First-principles data

Within HISS, ordered ZnSe0.25Te0.75 in R-3m is found to have a calculated band gap of 0.0 eV. Within PBE0, In2Al3Sb4As in R3m is found to have a calculated band gap of 1.2 eV. SnPb4Se3Te2 in R3m was studied in GW (G0W0@r2SCAN), where its calculated band gap equals 0.7 eV. Within HSE06+D3(BJ), 1T-niobium ditelluride (at p = 2 GPa) is found to have a calculated band gap of 0.0 eV. When NbTe2 (C2/m) at ambient pressure is measured, the band gap is 0 eV (a metal, no gap). germania (GeO2) in I-4m2 was studied in hybrid DFT (HSE06), where its calculated band gap equals 5.8 eV. When GeO2 (rutile, P42/mnm) is measured, the band gap is 4.6 eV. Within hybrid DFT (HSE06), CuHf2C in P6_3/mmc is found to have a calculated band gap of 0.0 eV. Within HSEsol, RhRuZrZn in F-43m is found to have a calculated band gap of 0.0 eV. MoLa6S12 in R-3 was studied in M06-SX, where its calculated band gap equals 1.3 eV. Within LDA (VWN), CrIr3 in Pm-3m (-0.75% biaxial strain in the (110) plane) is found to have a calculated band gap of 0.0 eV. Within hybrid DFT (HSE06), InPd3Mg4 in P4/mmm is found to have a calculated band gap of 0.0 eV. Within LMBJ, Zn4BeSSe4 in R3m is found to have a calculated band gap of 3.1 eV. Ga3PtSc3Si2 in P-62m was studied in DFT-PBEsol, where its calculated band gap equals 0.0 eV. Within hybrid DFT (HSE06), ordered PbS0.5Se0.5 in C2/m (-3% isotropic strain within the (001) plane) is found to have a calculated band gap of 0.2 eV. When unstrained PbS0.5Se0.5 (alloy, Fm-3m) is measured, the band gap is 0.33 eV (300 K). Al3As2Sb in I-4m2 (at p = 6 GPa) was studied in DFT (r2SCAN), where its calculated band gap equals 1.3 eV. Within B3PW91, Cd4Mg2S3Se3 in P3m1 (at p = 4.5 GPa) is found to have a calculated band gap of 2.6 eV. CoVSi in P6_3mc was studied in hybrid DFT (HSE06), where its calculated band gap equals 0.0 eV. Within LAK, Sn2AlCuO6 in R3 (at p = 8 GPa) is found to have a calculated band gap of 0.0 eV. Within DD-r2SCANH, Au2Al2Se3Te in C2 (at 4 GPa) is found to have a calculated band gap of 2.0 eV. Within hybrid DFT (HSE06), SnRhTa in F-43m is found to have a calculated band gap of 1.6 eV. Li3Ti2Hf in P4/mmm was studied in DFT (r2SCAN), where its calculated band gap equals 0.0 eV. TiZrCl4F2 in I4/mmm was studied in vdW-DF-C09, where its calculated band gap equals 0.0 eV. Within hybrid DFT (HSE06), AlZn5Ag2 in I4/mmm is found to have a calculated band gap of 0.0 eV. YCrF6 in R-3 (-4.5% biaxial strain in the (0001) plane, other dimensions held) was studied in DFT-PBEsol, where its calculated band gap equals 2.2 eV. ZrMnO3 in R-3 was studied in DFT-PBEsol, where its calculated band gap equals 1.9 eV.